DFT results

Within HSE06, Be₄PoTe₃ (space group P-43m) is found to have a calculated bandgap of 2.2 eV.
weberite-type Cd₂Sb₂O₇ was studied in HSE06, where its calculated bandgap equals 2.6 eV.
Within r2SCAN, CuZn2AlS4 (space group Pmn21) is found to have a calculated bandgap of 2.3 eV.
Within G0W0 with spin-orbit coupling, Cs₂Te₂ (space group Pbam) is found to have a calculated bandgap of 2.5 eV.
Within r²SCAN+rVV10, Rh2BiSb (space group Amm2) is found to have a calculated bandgap of 0.0 eV.
Li3CuHgZnSnSiS8 (space group P1) was studied in r2SCAN, where its calculated bandgap equals 1.2 eV.
Within HSE06 with spin-orbit coupling, GeSe (space group Cmcm) is found to have a calculated bandgap of 0.0 eV. When GeSe (orthorhombic, Pnma) is measured, the band gap is 1.16 eV.
Mo₂Ca₃O₉ (space group Pnma) was studied in HSE06, where its calculated bandgap equals 4.1 eV.
Within HSE06, ZnSbO₃F (space group P-1) is found to have a calculated bandgap of 3.2 eV.
Sb₂S₃ (space group R-3m) was studied in HSE06+D3, where its calculated bandgap equals 0.6 eV. Experiment gives Sb2S3 (Pnma) a band gap of 1.78 eV (298 K, direct).
Within DD-r²SCANH with spin-orbit coupling, lead-zinc melilite (ZnPb₂Si₂O₇) is found to have a calculated bandgap of 5.0 eV.
Er₂O₂CN₂ (space group P-3m1) was studied in DD-r²SCANH (remark: 4f levels left out), where its calculated bandgap equals 6.2 eV.
NbMgLi₅P₄ (space group Pmmn) was studied in HSE06, where its calculated bandgap equals 1.7 eV.
Ni₈OSe₁₅ (space group P1) was studied in HSE06, where its calculated bandgap equals 1.2 eV.
pyrochlore Hf₂La₂O₇ was studied in HSE06, where its calculated bandgap equals 6.0 eV. As measured, Hf2La2O7 (Fd-3m) has a band gap of 5.6 eV (film, photoconductivity).
HgCu₂O₄ (space group I4₁/a) was studied in HSE06, where its calculated bandgap equals 1.6 eV.
Mo₁₆Ta₁₈SrAs₄ (space group P4/mmm) (nonmagnetic calculation) was studied in r²SCAN+rVV10, where its calculated bandgap equals 0.0 eV.
Within HSE06, NbLiSiO₅ (space group P2₁/c) is found to have a calculated bandgap of 5.0 eV.
Within HSE06+D3, AgI (space group P4/nmm) is found to have a calculated bandgap of 1.8 eV. In the lab, AgI (P63mc) shows a band gap of 2.8 eV.
La₂As₃S (space group P2₁/m) was studied in r2SCAN, where its calculated bandgap equals 0.0 eV.
Within HSE06, KBa₇Sr₇GdO₃₂ (space group P1) is found to have a calculated bandgap of 4.7 eV.
Within HSE06, Be₁₀Se₁₁ (space group C2/m) is found to have a calculated bandgap of 0.6 eV.
Within HSEsol, InAs₃O₉ (space group P2₁/c) is found to have a calculated bandgap of 4.8 eV.
Within HSE06, Cu₂Se (space group P-1) is found to have a calculated bandgap of 0.4 eV. Measurements on Cu2Se (fluorite, Fm-3m) find a band gap of 1.2 eV (300 K, direct, uncertain).
Within DD-r²SCANH, andalusite (Al₂SiO₅) is found to have a calculated bandgap of 9.1 eV. Measurements on it find a band gap of 9.2 eV (andalusite, 300 K, normal-incidence specular reflectance).
GaTlO₂ (space group P4₁2₁2) was studied in r²SCANh, where its calculated bandgap equals 3.6 eV.
Hf2Re (space group Cmcm) was studied in r2SCAN, where its calculated bandgap equals 0.0 eV.
Within optB86b-vdW, ThPa2Te9 (space group Pbcn) is found to have a calculated bandgap of 0.0 eV.
YLaO₃ (space group Pnma) was studied in HSE06, where its calculated bandgap equals 3.9 eV.
PbSrTe₂ (space group P4/mmm) was studied in HSE06, where its calculated bandgap equals 1.5 eV.
Hf₁₁Sc₃C₁₃ (space group R3m) was studied in r2SCAN, where its calculated bandgap equals 0.0 eV.
SiTe₂ (space group I4₁/a) was studied in HSE06, where its calculated bandgap equals 1.9 eV.